Computed values

r²SCAN run on CsSbSe2 [P-1], nonmagnetic calculation finished: volume per atom = 41.3 Å³/atom; vs measured: CsSbSe2 (P21/c): volume = 35.65 Å³/atom (diffraction)
r2SCAN+rVV10 run on rock salt hafnium carbide [Fm-3m] finished: volume per atom = 12.4 Å³/atom